| compound | space group | system | method | remark | result | expt. |
|---|---|---|---|---|---|---|
| cinnabar (mercury sulfide) | P3221 | - | PBEsol+D3(BJ) | without LO-TO splitting | highest zone-center phonon 311 cm-1 | highest zone-centre phonon = 347.6 cm⁻¹ (cinnabar, powder, Raman spectroscopy) |
| MgCdSn2O6 | R3 | -1% biaxial strain in the (0001) plane | SevenNet-l3i5 (machine-learned potential) | - | volume 12 Å³/atom | - |